Calculated properties

We ran r²SCAN on t-hafnium oxide (at 10 GPa) and found that its volume is 10.5 A^3/atom. In experiments on HfO2 (P21/c) at ambient pressure, the volume is 11.53 Å³/atom (diffraction).
When ordered Sr0.5Ca0.5Cd2Sb2 [#164] is calculated with GGA-PBEsol, the lattice parameter a is 4.673 Å, the cell parameter along the c axis is 15.23 Å, the D_calc is 6.137 g/cm³, the mean nearest-neighbor separation is 2.946 Å, the minimum first-shell distance around Ca is 3.218 Å and the maximum first-shell bond length around calcium is 3.218 Å.
We ran r²SCAN on ScRh [#221] (on the lattice of YRh) and found that its density of states N(E) averaged over approximately EF ± 0.2 eV is 0.480 states/eV per atom, its Voigt–Reuss–Hill shear modulus is 31.93 GPa, its E_VRH is 81.19 GPa, its c11 is 115.5 GPa, its c12 is 31.11 GPa and its c44 is 26.47 GPa.
We ran r²SCAN+rVV10 on Ca4Li2PbBi [R-3m] (remark: doubtful) and found that its density of states N(E) averaged over approximately EF ± 0.2 eV is 0.415 states/eV per atom.
We ran HSE06@PBE on ZnO [P42/mnm] and found that its computed energy gap is 2.67 eV. Experiment gives ZnO (P63mc) a band gap of 3.3 eV (298 K).
When R-manganese dioxide (-1.5% biaxial strain in the (001) plane) is calculated with GGA-PBE (remark: doubtful), the me* is 2.27 mₑ.
We ran CHGNet 0.3.0 (machine-learned potential) on WMoS3O [P1] and found that its volume is 17.3 A^3/atom.
When WZrSe4 [#187] is calculated with optB88-vdW, the formation enthalpy is -0.84 eV per atom.
We ran PBE0 on ordered WS1.5Se0.5 [#8] and found that its computed lowest direct band-gap energy E_dir is 2.733 eV.
When RbAuBr4 (rubidium tetrabromoaurate) [#14] is calculated with WC (remark: doubtful: it includes the strain energy of another functional's geometry), the formation enthalpy is -0.87 eV per atom. In the lab, RbAuBr4 (P21/c) shows a formation enthalpy of -497.5 kJ/mol (isoperibol solution calorimetry).
When HfTlAlBi2 [#115] is calculated with GGA-PBEsol, the volume is 30.9 A^3/atom.
When LaBiAl2O6 [#121] (+1.5% uniaxial strain along [100]) is calculated with GGA-PBEsol, the me* is 0.30 mₑ.